Computed values

DFT (PBEsol) gives cubic BaZrO3 (Pm-3m) (+2% biaxial strain in the (110) plane) a cell volume per atom of 15.1 Å³/atom. Experimentally, unstrained BaZrO3 (Pm-3m) has a volume of 14.73 Å³/atom (diffraction).

r2SCAN+D3(BJ) gives rhombohedral GaP (R-3m) (external pressure of 12 GPa) a cell volume per atom of 18.2 Å³/atom. Measurements on GaP (F-43m) at ambient pressure find a volume of 20.24 Å³/atom (diffraction).

r2SCAN+D4 predicts that hexagonal La2O3 (P-3m1) (biaxial ε∥ = +0.75%, (10-10) plane) has a cell volume per atom of 16.3 Å³/atom. When unstrained La2O3 (Ia-3) is measured, the volume is 18.62 Å³/atom (diffraction).

PET-OMat-S (machine-learned potential) predicts that monoclinic Pt3CoSi4 (Pm) has a cell volume per atom of 14.4 Å³/atom.

r2SCAN meta-GGA gives orthorhombic HfV3Si8 (Amm2) a cell volume per atom of 13.8 Å³/atom.

DFT (PBE) predicts that HfSi3O8 (Immm) has a cell volume per atom of 9.3 Å³/atom.

r2SCAN+D3(BJ) predicts that hexagonal Mo3ReS8 (P-6m2) (external pressure of 1.5 GPa) has a cell volume per atom of 17.3 Å³/atom.

PET-MAD-S 1.6+D3(BJ) (machine-learned potential) predicts that monoclinic Bi4SSe3I4 (Pm) has a cell volume per atom of 32.6 Å³/atom.

DFT (PBE) predicts that trigonal InGa3Al2N6 (P3m1) has a cell volume per atom of 12.1 Å³/atom.

Stillinger-Weber (force field) gives trigonal Cd3Se2Te (P3m1) a cell volume per atom of 29.7 Å³/atom.

optB88-vdW gives cubic perovskite BaTiO3 a cell volume per atom of 13.0 Å³/atom. In experiments on it, the volume is 13.61 Å³/atom (diffraction).

rigid-ion Morse (force field) predicts that rhombohedral Mg5Zn3O8 (R3m) (biaxial ε∥ = -1%, (0001) plane) has a cell volume per atom of 9.3 Å³/atom.

DFT (PBEsol) predicts that In4AlP5 (R3m) (-1% uniaxial strain along [0001]) has a cell volume per atom of 24.2 Å³/atom.

PET-OMat-S (machine-learned potential) gives monoclinic Hf2Ti5N7 (C2/m) (ordered C2/m structure with 43% unlike-atom pairs) a cell volume per atom of 10.3 Å³/atom.

DFT (PBE) predicts that Ba3Ca3AlBiO2 (P-4m2) has a cell volume per atom of 28.0 Å³/atom.

DFT (PBEsol) predicts that tetragonal Ba2TiSnO6 (P4/mmm) (biaxial ε∥ = +1%, (100) plane) has a cell volume per atom of 13.5 Å³/atom.

DFT (PBEsol) predicts that orthorhombic Ti5Mo2C3N4 (Imm2) (biaxial ε∥ = +1.5%, (100) plane) has a cell volume per atom of 9.9 Å³/atom.

vdW-DF2 predicts that CaSrO4 (I422) (+3% uniaxial strain along [001]) has a cell volume per atom of 14.0 Å³/atom.

DFT (PBEsol) predicts that hexagonal RuMoCN (P63mc) has a cell volume per atom of 10.1 Å³/atom.

DFT (PBEsol) predicts that monoclinic Pd2Ni2GeSi3 (Pm) has a cell volume per atom of 13.5 Å³/atom.

PET-MAD-S 1.6 (machine-learned potential) predicts that trigonal Ta2Nb5VN8 (P3m1) (external pressure of 9 GPa) has a cell volume per atom of 12.2 Å³/atom.

DFT-LDA predicts that Co4GeSi3 (R3) (at 16 GPa) has a cell volume per atom of 10.1 Å³/atom.

DFT (PBEsol) predicts that hexagonal InN has a cell volume per atom of 15.5 Å³/atom. Experiment gives it a volume of 15.39 Å³/atom (diffraction).

DFT (PBE) gives trigonal AgCuCl2 (P3m1) a cell volume per atom of 23.2 Å³/atom.

DFT (PBEsol) predicts that MoTaW2 (Cmm2) has a cell volume per atom of 16.0 Å³/atom.

PBE+D3 predicts that cubic SnSi3C4 (P-43m) ([111] axis strained uniaxially by -1.2%) has a cell volume per atom of 11.6 Å³/atom.

r2SCAN meta-GGA predicts that orthorhombic ZrHf7Si8 (Pmmm) has a cell volume per atom of 17.6 Å³/atom.

EAM (force field) predicts that trigonal Ti2TaW3 (P3m1) (biaxial ε∥ = +0.8%, (0001) plane) has a cell volume per atom of 17.1 Å³/atom.

DFT (PBEsol) gives trigonal In2AlAsSb2 (P3m1) (biaxial ε∥ = +3%, (0001) plane) a cell volume per atom of 32.0 Å³/atom.

MACE-MPA-0 (machine-learned potential) gives CdHgO2 (P4/mmm) (+0.8% biaxial strain in the (001) plane) a cell volume per atom of 14.5 Å³/atom. When unstrained CdHgO2 (C2/m) is measured, the volume is 15.04 Å³/atom (diffraction).

DFT (PBE) predicts that cubic BiTe (Fm-3m) has a cell volume per atom of 34.4 Å³/atom. When it is measured, the volume is 33.85 Å³/atom (diffraction).

r2SCAN+rVV10 gives CdZnO2 (R3m) a cell volume per atom of 13.7 Å³/atom.